First-principles data

- Mg2AlBiO6 (R3, no. 146): r²SCAN+D3(BJ)-ATM mean electronic relative permittivity 4.013, long-wavelength refractive index (mean over directions) 2.003, birefringence (extraordinary less ordinary index) -0.148
- CN (Pnnm): r2SCAN meta-GGA mean electronic relative permittivity 5.051, long-wavelength refractive index (mean over directions) 2.248; vs measured: CN (Pbca): refractive index = 1.462 (film, at 670 nm, 100 K, two-laser interferometry)